formula & symmetry & case & observed & theory & remark & result \\
\hline
hexagonal BN & - & +3% strain along [0001], no Poisson relaxation & BN (hexagonal (h-BN), P63/mmc): smallest direct gap 6.4 eV (film, 300 K, photocurrent spectroscopy) & optB88-vdW & - & calculated direct band gap 3.545 eV \\
Ca$_{3}$Mn$_{2}$O$_{7}$ & Cmcm & -2.4% (001) biaxial strain & unstrained Ca3Mn2O7 (Cmcm): volume 11.21 Å³/atom (diffraction) & GGA-PBEsol & - & cell volume per atom 10.6 Å³/atom \\
Mg2AsCl & P3m1 & +1.2% biaxial strain in the (0001) plane & - & MACE-MPA-0+D3(BJ) (machine-learned potential) & - & E(ε) − E(0) 2.106 meV/atom; direction-averaged in-plane stress σ$_{ip}$ (positive for tension) 1.208 GPa \\
MoReTe$_{4}$ & P$\bar{3}$m1 & - & - & PBE+D3(BJ) & - & electronic DOS in a window of about ±0.4 eV centered on the Fermi energy 0.480 states/eV per atom; electron spin polarization in an energy window around E$_{F}$ 19.83 %; maximum spin magnetic moment on a single atom 0.510 μ_B \\
VFeP$_{2}$S$_{6}$ & C2 & at a pressure of 2 GPa & - & HSE & doubtful: the step to a band edge, which was taken from another method's bands, may not hold here & calculated energy gap 2.17 eV \\
L12 AuTi$_{3}$ & - & - & - & revPBE & - & incompressibility 125 GPa \\
Mg4ZrSnO8 & P2/m & +1.5% biaxial strain in the (001) plane & - & r²SCAN & doubtful & hole effective mass m$_{h}$* harmonically averaged over directions 1.525 m0 \\
BaGaGeH & P3m1 & - & - & PET-OMat-S (machine-learned potential) & - & frequency of the lowest Γ-point optical mode (negative values denote imaginary frequencies) 101.8 cm-1 \\
LiCaAgAl & F$\bar{4}$3m & at a pressure of 5 GPa & - & PET-OMAD-S (machine-learned potential) & - & cell volume per atom 17.6 Å³/atom \\
BiPSeTe$_{2}$ & R3m & - & - & PBE+D3(BJ) & - & formation enthalpy -0.06 eV per atom \\
ordered Ga$_{0.75}$Al$_{0.25}$Sb$_{0.25}$P$_{0.25}$As$_{0.5}$ & Pm & +1.5% biaxial (001) strain at constant perpendicular cell length & - & GGA-PBEsol & - & avg. NN distance r$_{NN}$ 2.458 angstrom; d$_{min}$(Al–first shell) 2.412 angstrom; longest Al bond length in the first coordination shell 2.510 angstrom \\
monoclinic LaTaO$_{4}$ & - & uniaxial [010] strain of -0.5% & - & LDA & - & calculated direct band gap 3.495 eV \\
ZrSnS$_{4}$ & - & two-dimensional (2D) nanosheet & - & GGA-PBE & doubtful: the gap is so narrow that the bands may be inverted & hole effective mass m$_{h}$* harmonically averaged over directions 0.342 m0 \\
ZrSSe & R3m & - & ZrSSe (P-3m1): band gap 1.46 eV (single crystal, n-type, approximate) & GFN1-xTB (tight binding) & doubtful: it relaxed to a cell whose proportions differ from the given one's by over 8% & calculated energy gap 0.04 eV \\
Ca$_{2}$Mn$_{3}$O$_{5}$ & Cmmm & - & - & PBE+U & - & magnetic moment 1.40 μB per atom \\
ZrSnSe$_{4}$ & - & two-dimensional (2D) nanosheet, uniaxially strained by -0.5% along a shortest lattice vector & - & GGA-PBEsol & - & transverse in-plane strain ε$_{trans}$ 0.220 % \\
MnPt$_{3}$ & P4/mmm & - & - & AM05 & not the ground state & formation enthalpy -0.30 eV per atom \\
SnSSe & - & two-dimensional (2D) nanosheet & - & GGA-PBE & - & m$_{e}$* 0.35 m0 \\
ordered BeZn$_{0.5}$Cd$_{0.5}$O$_{2}$ & Pm & - & - & GGA-PBEsol & - & calculated direct band gap 1.436 eV \\
ordered ZnSe$_{0.5}$Te$_{0.5}$ & R3m & - & - & r²SCAN & without LO-TO splitting & highest-frequency Γ mode without LO–TO splitting 210 cm-1 \\
Rh & Fm-3m & at 7.5 GPa & Rh (Fm-3m) at ambient pressure: volume 13.75 Å³/atom (diffraction) & r²SCAN & - & cell volume per atom 13.6 Å³/atom \\
BaSrAl$_{7}$Ge & P4mm & +3% (001) biaxial strain & - & GGA-PBE & - & a-axis length 4.709 angstrom; length of lattice vector c 10.77 angstrom; ρ 3.382 g/cc; avg. NN distance r$_{NN}$ 2.852 angstrom; d$_{min}$(Sr–first shell) 3.534 angstrom; longest Sr bond length in the first coordination shell 3.577 angstrom \\
LiZnN & P-43m & - & - & GGA-PBE & - & m$_{e}$* 0.14 m0 \\
Mo$_{2}$RuN$_{3}$ & Cmc2$_{1}$ & - & - & MACE-MPA-0 (machine-learned potential) & - & G$_{H}$ 136.3 GPa; VRH Young's modulus 360.8 GPa; Voigt-Reuss-Hill Poisson ratio ν$_{VRH}$ 0.324; isotropic aggregate V$_{P}$ 7.445 km/s; transverse sound velocity v$_{t}$ of the polycrystalline aggregate 3.799 km/s; Θ$_{D}$ (elastic) 591.8 K \\
LiF & Fm-3m & - & volume 8.17 Å³/atom (diffraction) & LDA & - & cell volume per atom 7.5 Å³/atom \\
NbTiO$_{4}$ & P4/mmm & - & - & SCAN & - & electronic DOS in a window of about ±0.2 eV centered on the Fermi energy 0.576 states/eV per atom; electron spin polarization in an energy window around E$_{F}$ 99.86 %; maximum spin magnetic moment on a single atom 0.518 μ_B \\
ordered In$_{0.6}$Al$_{0.4}$P & R3m & - & - & GGA-PBE & - & ρ 3.817 g/cc; avg. NN distance r$_{NN}$ 2.454 angstrom; a-axis length 4.080 angstrom; length of lattice vector c 50.08 angstrom; mean bond length between the In site and its 4 nearest neighbours 2.546 angstrom \\
t-ZrO$_{2}$ & - & - & band gap 5.8 eV (tetragonal) & HSE06@PBE & - & calculated energy gap 6.11 eV \\
V2O5 & I4/mmm & - & - & GGA-PBE & - & electronic DOS in a window of about ±0.2 eV centered on the Fermi energy 0.312 states/eV per atom \\
ordered Ta$_{0.375}$Nb$_{0.625}$N & P3m1 & -0.8% (0001) biaxial strain & - & MACE-MPA-0 (machine-learned potential) & - & E(ε) − E(0) 3.473 meV/atom; direction-averaged in-plane stress σ$_{ip}$ (positive for tension) -6.422 GPa \\
HfWN$_{2}$ & P4/mmm & - & - & r²SCAN & - & electronic DOS in a window of about ±0.2 eV centered on the Fermi energy 0.501 states/eV per atom; average Fermi velocity 6.014 10⁵ m/s \\
ordered Bi$_{2}$SbTe$_{2.5}$Se$_{0.5}$ & P3m1 & +3% (0001) biaxial strain & - & PBE+D3(BJ) & - & cell volume per atom 32.8 Å³/atom \\